half-Heusler YNiBi in F-43m by GGA-PBEsol => lattice parameter a 6.390 Å, theoretical density 9.076 g/cm³, mean nearest-neighbor separation 2.767 Å [measured: a = 6.412 Å (polycrystal)]
BaPtAl3 in I4mm, same cell size and shape as BaPtSi3 by optPBE-vdW => density of states within about 0.2 eV of the Fermi energy 0.580 states/eV per atom
KCdSbCl6 in P312, (0001)-plane biaxial strain: -2% by r²SCAN => V/N 30.8 A^3/atom
BaIrRhO6 in P312 by GGA-PBEsol => lattice parameter a 5.268 Å, lattice constant c 5.482 Å, theoretical density 6.662 g/cm³, mean nearest-neighbor separation 2.013 Å
RaCaSe2 in R-3m by r²SCAN => calculated Eg (direct) 2.827 eV
LuSc3Ti2Co6 in Cm by MACE-MPA-0 (machine-learned potential) => polycrystalline shear modulus in the Voigt-Reuss-Hill approximation 50.80 GPa, VRH-averaged elastic modulus E 133.2 GPa, ω_max(Γ) of the simulation cell 262.7 1/cm, mixing energy relative to Sc2TiCo3 and Lu2TiCo3 in the Cmmm structure 6.025 meV/atom, polycrystalline Poisson's ratio ν (Hill average) 0.311, speed of sound (longitudinal, polycrystalline) 5.114 km/s
rock-salt InP in Fm-3m, -1% biaxial strain in the (110) plane by r²SCAN (remark: without LO-TO splitting) => highest Γ-point phonon frequency 181 1/cm [measured: unstrained InP (zincblende, F-43m): highest zone-centre phonon = 308.2 cm⁻¹ (4.2 K, quoted from earlier work)]
InGa3Sb2As2 in Pmm2 by r²SCAN => average distance between Sb and its 4 nearest neighbours 2.668 Å
InAl4P5 in Cm by HSE (remark: doubtful) => electron effective mass m* 0.32 m_e
K2PbHgCl6 in R3 by DD-r2SCANH => calculated bandgap energy 3.99 eV
Y3PdAg2 in P4/mmm, at a pressure of 1 GPa by HSE => density of states within about 0.2 eV of the Fermi energy 0.640 states/eV per atom
MgHgZn2S4 in P-4m2 by HISS => calculated Eg (direct) 2.892 eV, hole conductivity effective mass (directional harmonic mean) 0.522 m_e, polycrystalline shear modulus in the Voigt-Reuss-Hill approximation 27.20 GPa, VRH-averaged elastic modulus E 72.48 GPa, C11 116.5 GPa, C12 37.35 GPa
W4AlC in I422 by GGA-PBEsol (remark: doubtful: the cell and its end members may not have kept one structure) => mixing energy relative to W2Al and W2C in the I4/mcm structure 184.5 meV/atom
HfSnS4 in P-3m1, (0001)-plane biaxial strain: +0.5% by CAM-B3LYP => calculated Eg (direct) 5.443 eV
Zn8S7Se in P3m1 by AM05 => calculated Eg (direct) 1.779 eV
TiCrRu5Ir in Amm2 by HSE => density of states within about 0.2 eV of the Fermi energy 0.692 states/eV per atom